When a two-dimensional (2D) nanosheet of VTe₂ (biaxial strain ε_∥ = +1%) is calculated with DFT (PBEsol) (remark: doubtful), the net magnetization is 0.23 Bohr magnetons per atom. We ran DFT (PBE) on Mn6SnGeC2 (P4/mmm) (+3% uniaxial strain along [001], other dimensions held) and found that its net magnetization is 0.76 Bohr magnetons per atom. As measured, unstrained MnSn0.166667Ge0.166667C0.333333 (alloy, Pm-3m) has a saturation moment per atom of 0.144 μB (1.8 K, isothermal magnetization M(H)). We ran DFT (PBEsol) on BiPFe2O6 (R3m) (spins alternating (10-11) planes) and found that its net magnetization is 0.00 Bohr magnetons per atom. We ran PW91 on MoWSb2 (P-3m1) and found that its net magnetization is 0.00 Bohr magnetons per atom. We ran optB86b-vdW on MnNiF₄ (P4/nbm, #125) and found that its net magnetization is 0.50 Bohr magnetons per atom. When CrNbS₄ (Cmmm, #65) (AFM stacking of FM (110) layers) is calculated with revPBE, the net magnetization is 0.00 Bohr magnetons per atom. When LuFe₆Ge₃Si₃ (P6̄m2, #187) (+2.4% axial strain in the [0001] direction) is calculated with MS2, the net magnetization is 0.65 Bohr magnetons per atom. When semi-Heusler CuMnSb is calculated with r²SCAN+rVV10 (remark: not the ground state), the net magnetization is 1.56 Bohr magnetons per atom. We ran DFT (PBE) on Ti2RuAlO6 (C2/m) (at 12 GPa) and found that its net magnetization is 0.17 Bohr magnetons per atom. When Ni₇Au (Fm3̄m, #225) (at the lattice parameters of CuNi₇) is calculated with DFT (PBEsol), the net magnetization is 0.49 Bohr magnetons per atom. When CoCuAl (Fmmm) is calculated with WC, the net magnetization is 0.37 Bohr magnetons per atom. When FeNiB₂ (Amm2, #38) is calculated with DFT (PBE), the net magnetization is 0.26 Bohr magnetons per atom.